Q: What does vdW-DF3-opt2 give for rock-salt CsF in Fm-3m?
A: The atomic volume is 26.6 Å³/atom.
Measurements on it find a volume of 27.11 Å³/atom (diffraction).

Task: estimate the r2SCANh result for CaC2-type C2Sr.
Answer: atomic volume 19.0 Å³/atom
Measurements on it find a volume of 19.09 Å³/atom (diffraction).

Task: estimate the PBE0 result for orthorhombic CoHoO3.
Answer: atomic volume 10.0 Å³/atom
As measured, it has a volume of 10.27 Å³/atom (diffraction).

Q: What does r2SCANh give for fluorite-type SrCl2 in Fm-3m?
A: The atomic volume is 28.5 Å³/atom.
As measured, SrCl2 (Fm-3m) has a volume of 28.30 Å³/atom (diffraction).

Q: What does DFT-PBEsol give for tetragonal CuLaOSe in P4/nmm?
A: The atomic volume is 17.4 Å³/atom.
When CuLaOSe (P4/nmm) is measured, the volume is 18.19 Å³/atom (diffraction).

Task: estimate the DFT-r2SCAN result for LaPO4 in P21/c.
Answer: atomic volume 12.9 Å³/atom
Measurements on LaPO4 (P21/c) find a volume of 12.79 Å³/atom (diffraction).

Task: estimate the r2SCAN+D4 result for W.
Answer: atomic volume 15.8 Å³/atom
In the lab, it shows a volume of 15.85 Å³/atom (298 K, diffraction).

Task: estimate the rVV10 result for cubic Laves phase GdRh2.
Answer: atomic volume 18.5 Å³/atom

Task: estimate the HSEsol result for rock-salt BrNa in Fm-3m.
Answer: atomic volume 25.9 Å³/atom
Measurements on it find a volume of 26.64 Å³/atom (diffraction).

Task: estimate the BLYP result for orthorhombic I in Cmce (remark: it relaxed far from the starting structure).
Answer: atomic volume 105.5 Å³/atom
In the lab, it shows a volume of 42.63 Å³/atom (diffraction).

Task: estimate the PET-MAD (a learned potential that was trained on r2SCAN), at its own relaxed structure and not DFT's result for vysotskite (PdS).
Answer: atomic volume 17.4 Å³/atom
In the lab, PdS (P42/m) shows a volume of 17.08 Å³/atom (diffraction).

Task: estimate the optB86b-vdW result for skutterudite IrSb3.
Answer: atomic volume 25.5 Å³/atom
In experiments on IrSb3 (Im-3), the volume is 24.73 Å³/atom (diffraction).